Simulation summary

Task: estimate the BEEF-vdW result for monoclinic Na$_2$Ti$_3$O$_7$ (space group P2$_1$/m).
Answer: theoretical energy band gap 3.0 eV
In experiments on it, the optical gap is 3.7 eV (pristine, undoped, UV-vis diffuse reflectance).

Q: What does r2SCAN+D3 give for β-LiGaO$_2$?
A: The mean atomic volume is 11 Å³ per atom.
Experiment gives LiGaO2 (Pna21) a volume of 10.75 Å³/atom (diffraction).